With DFT-HSE06, we obtain for zinc-blende mercury(II) selenide (+1% biaxial strain in the (110) plane) a volume of 30 Å³/atom. Experiment gives unstrained HgSe (F-43m) a volume of 28.07 Å³/atom (diffraction).
Calculations on orthorhombic CaCd₂PdPt [Cmcm] with r2SCAN+rVV10 yield a volume of 21 Å³/atom.
Calculations on rhombohedral CaHgI₂ [R3̄m] (+4.5% biaxial strain in the (11-20) plane) with DFT-r2SCAN yield a volume of 47 Å³/atom.
With PET-MAD-S 1.6 (machine-learned potential), we obtain for orthorhombic Ag₂TiSTe₂ [Cmc2₁] (remark: doubtful: the cells may differ in a second way, such as a distortion that only some of them made, so their differences needn't come from the stated change) a volume of 24 Å³/atom.